formula  symmetry  method  volume per atom [A^3/atom]  measured
B82-AlZr₂  P6₃/mmc  r2SCAN+rVV10  20.4  -
WY₆O₁₂  R3̄  DFT-HSE06  13.4  volume = 13.48 Å³/atom (diffraction)
HgBiO₃  R3̄c  DFT-r2SCAN  14.8  -
InScSe₃  Cmc2₁  r2SCAN+rVV10  26.5  -
Ba₃Te₄O₁₁  P1̄  r2SCAN+rVV10  18.1  volume = 18.23 Å³/atom (diffraction)
GaZnAgSe₃  Cc  DFT-r2SCAN  24.2  -
BiCaLi  Pnma  r2SCAN+rVV10  25.6  -
Zr4GeSi7  P-1  DFT-r2SCAN  16.9  -
In₂ZnGeN₄  Pc  DFT-r2SCAN  13.3  -
CsVN2  Fd-3m  DFT-r2SCAN  18.0  -
Al₂₄Ca₁₅SrO₅₂  R3m  DFT-r2SCAN  14.9  -
La4CoBr5  C2/m  DFT-r2SCAN  33.7  -
AlSrSiH  P3m1  DFT-r2SCAN  19.1  -
Sc₄PS₃  Pm3̄m  DFT-r2SCAN  17.9  -
orthorhombic MgLiN  -  r2SCAN+rVV10  10.3  -
orthorhombic perovskite CrCaO₃  -  r2SCAN+U+rVV10  10.4  -
HfAg₂F₆  P6̄2m  DFT-r2SCAN  12.4  -
Cd₈Mg₃BaTe₁₂  P1  HSEsol  34.6  -
AgPSe  Pnma  r2SCAN+rVV10  22.4  -
Al₃Y₅C₄  C2/m  DFT-r2SCAN  18.4  -
V₂CuTe₄  Fd3̄m  r2SCAN+rVV10  25.0  -
Nb₃Te₄S₂  C2/m  r2SCAN+rVV10  24.8  -
PdLaNaO₃  C2/m  DFT-r2SCAN  14.2  -
SnBeCu₂Te₄  I4̄2m  DFT-r2SCAN  27.1  -